Calculated properties

r²SCAN+rVV10+SOC run on HfSiCSn [P3m1] finished: DOS within ~0.4 eV of E_F = 0.452 states/eV per atom
PBEsol run on tetragonal ordered Ca0.5Sr0.5O [P4/mmm] finished: highest Γ-point phonon frequency of the simulation cell = 378.5 1/cm
HSE06@PBE run on hexagonal ordered Ge1.5Sn1.5N4 [P-6] finished: theoretical lowest direct band-gap energy E_dir = 1.739 eV
LDA run on monoclinic platinum palladium silicide Pt3PdSi4 [Pm], +1.5% biaxial strain in the (010) plane finished: maximum first-shell bond length around platinum = 2.920 Å, strain perpendicular to the (010) plane = -1.912 %
PBEsol run on γ-Zn11Co2 finished: cell length a = 8.794 Å, density = 8.176 g cm⁻³, ⟨d_NN⟩ = 2.514 Å [measured: a = 8.965 Å (single crystal, 293 K, single-crystal X-ray diffraction)]
PBE run on VSi [F-43m] finished: DOS within ~0.2 eV of E_F = 1.346 states/eV per atom, ⟨v_F⟩ = 1.946 10⁵ m/s, largest atomic spin magnetic moment = 0.570 μ_B, total energy with respect to the Cmmm structure = 1328 meV atom⁻¹
MACE-MPA-0 (machine-learned potential) run on trigonal lithium manganese fluoride Li2MnF6 [P-31c], +4.5% uniaxial strain along [0001] finished: total energy per atom referenced to zero strain = 3.972 meV atom⁻¹, longitudinal stress in uniaxial tension (+) or compression (−) = 2.443 GPa
HSE06@PBE run on wurtzite BeO, +3% uniaxial strain along [11-20] finished: theoretical bandgap energy = 9.3 eV [measured: unstrained BeO (P63mc): band gap = 10.6 eV]
PBE+rVV10L run on monoclinic tungsten rhenium selenide WReSe4 [Pm] (remark: doubtful: it includes the strain energy of another functional's geometry) finished: ΔE_f = -0.4 eV atom⁻¹
AM05 run on tetragonal lead magnesium oxide PbMgO2 [P4/nmm] finished: cell volume per atom = 15 Å³ per atom
SevenNet-l3i5 (machine-learned potential) run on InAlAsBi [R3m], on the lattice of InAlAsSb finished: lowest ω_opt(Γ) (< 0 if imaginary) = 20.55 1/cm
SevenNet-0 (machine-learned potential) run on AlPb2TaO6 [Fm-3m] finished: bulk elastic modulus = 175 GPa
LDA run on Li2Cu2TiS4 [I-42m] finished: theoretical bandgap energy = 1.4 eV
PET-OMAD-S (machine-learned potential) run on trigonal ordered Cd0.5Zn0.5O [P3m1], -1.2% biaxial strain in the (0001) plane finished: total energy per atom referenced to zero strain = 1.816 meV atom⁻¹, direction-averaged in-plane stress σ_ip (positive for tension) = -1.713 GPa
revTPSS run on tetragonal MoGe2, -0.5% biaxial strain in the (001) plane finished: theoretical bandgap energy = 0.0 eV [measured: unstrained MoGe2 (phase not stated): band gap = 0 eV (metallic, no gap)]
optB88-vdW run on tetragonal Mo2B [I4/mcm] finished: theoretical bandgap energy = 0.0 eV [measured: band gap = 0 eV (a metal, no gap)]